DFT results

Task: estimate the DFT-r2SCAN result for Li<sub>2</sub>MoS<sub>4</sub> in Fd-3m.
Answer: electron effective mass m* 0.72 m_e

Q: What does DFT-r2SCAN give for Ca<sub>3</sub>RhCu in P2<sub>1</sub>/m ((100)-plane biaxial strain: +1.6%, cell clamped out of plane)?
A: The ⟨d<sub>NN</sub>⟩ is 2.854 Å, the shortest Cu nearest-neighbour distance is 2.354 Å and the largest Cu–ligand distance in the first coordination shell is 2.354 Å.

Task: estimate the r2SCAN-L result for Cr<sub>6</sub>GaGe in Pm-3 (under biaxial strain of -1.2% in the (001) plane).
Answer: DOS within ~0.2 eV of E<sub>F</sub> 0.762 states/eV per atom

Task: estimate the DFT-r2SCAN result for Cu<sub>3</sub>CdHfO<sub>6</sub> in R3m.
Answer: DOS within ~0.4 eV of E<sub>F</sub> 0.533 states/eV per atom, spin polarization near E<sub>F</sub> -66.58 % and largest atomic spin magnetic moment 0.689 Bohr magnetons

Q: What does MGGAC give for BeHgMgS<sub>3</sub> in Imm2?
A: The electron effective mass m* is 0.29 m_e.

Q: What does DFT-r2SCAN give for Ba<sub>2</sub>Pd<sub>3</sub>O<sub>5</sub> in Cmmm (external pressure of 15 GPa)?
A: The mean atomic volume is 14 Å³/atom.

Q: What does DFT-r2SCAN give for CuSnO<sub>3</sub> in R-3?
A: The net spin moment is 0.2 μ_B/atom.

Q: What does LAK give for YbAu2 in P6/mmm (remark: 4f levels left out)?
A: The calculated bandgap energy is 0.0 eV.

Task: estimate the DFT-HSE06 result for NaScO2 in P63/mmc.
Answer: calculated E<sub>g</sub> (direct) 6.325 eV

Q: What does DFT-PBEsol give for MnIrCoPb in F-43m?
A: The mean atomic volume is 15 Å³/atom.

Task: estimate the HSE06+D3 result for C<sub>3</sub>H<sub>8</sub>ClNO<sub>4</sub> in P2<sub>1</sub>/c (external pressure of 3 GPa).
Answer: calculated bandgap energy 8.4 eV

Task: estimate the RS-DDH result for Ga<sub>2</sub>Te<sub>5</sub> in I4/m (+1.12% shear, axes [001] and [100]).
Answer: calculated E<sub>g</sub> (direct) 1.523 eV
Experiment gives Ga2Te5 (I4/m) a smallest direct gap of 1.36 eV (film, optical absorption corrected for scattering).

Q: What does r2SCAN-L give for Nb3VCr2Co2 in Fmm2?
A: The DOS within ~0.4 eV of E<sub>F</sub> is 1.034 states/eV per atom.

Task: estimate the r2SCAN+rVV10 result for FeIr<sub>4</sub>Mg<sub>3</sub> in P4/mmm.
Answer: mean atomic volume 14 Å³/atom

Task: estimate the DFT-r2SCAN result for TaAg in P4/mmm.
Answer: DOS within ~0.2 eV of E<sub>F</sub> 0.807 states/eV per atom, mean Fermi velocity ⟨v<sub>F</sub>⟩ 5.825 10⁵ m/s, G<sub>Hill</sub> 49.05 GPa, Young's modulus (Voigt–Reuss–Hill average) 134.2 GPa, C11 263.8 GPa and C12 105.3 GPa

Q: What does DFT-r2SCAN give for TaMnNi<sub>6</sub> in P4/mmm?
A: The DOS within ~0.2 eV of E<sub>F</sub> is 0.552 states/eV per atom, the spin polarization near E<sub>F</sub> is -33.12 %, the largest atomic spin magnetic moment is 3.858 Bohr magnetons and the m<sub>L</sub> (most magnetic element) is 0.011 Bohr magnetons.

Q: What does PET-OMat-S (machine-learned potential) give for Y<sub>2</sub>Mn<sub>3</sub>RuSi<sub>4</sub> in P-4m2?
A: The softest optical mode frequency at q = 0 (negative if unstable) is 111.5 cm-1.

Q: What does DFT-r2SCAN give for Ba<sub>2</sub>CdBi<sub>2</sub> in Cmc2<sub>1</sub>?
A: The calculated bandgap energy is 0.3 eV.

Task: estimate the HSE06+BSE result for Pb<sub>2</sub>AlNbO<sub>6</sub> in Fm-3m (at the lattice parameters of Ba<sub>2</sub>AlNbO<sub>6</sub>).
Answer: RI at 589 nm (incl. excitons) 2.759

Q: What does DFT-PBEsol give for Al<sub>3</sub>Mo<sub>2</sub>Cu in P4/mmm (under biaxial strain of -2% in the (001) plane)?
A: The calculated bandgap energy is 0.0 eV.

Task: estimate the DFT-PBEsol result for Nb3Al in P4/mmm.
Answer: DOS within ~0.2 eV of E<sub>F</sub> 0.675 states/eV per atom

Task: estimate the DFT-r2SCAN result for HfO in P-62m (-1% uniaxial strain along [11-20]).
Answer: cell parameter a 5.204 Å, unit cell dimension c 3.185 Å, mass per unit volume 13.05 g/cc, ⟨d<sub>NN</sub>⟩ 2.155 Å, shortest O nearest-neighbour distance 2.112 Å and largest O–ligand distance in the first coordination shell 2.241 Å

Task: estimate the DFT-HSE06 result for Li<sub>4</sub>HfS<sub>4</sub> in I-42m.
Answer: heat of formation -1.5 eV per atom

Task: estimate the LC-ωPBE result for PbCd<sub>2</sub>SeTe<sub>2</sub> in P3m1 (external pressure of 1 GPa).
Answer: calculated E<sub>g</sub> (direct) 5.477 eV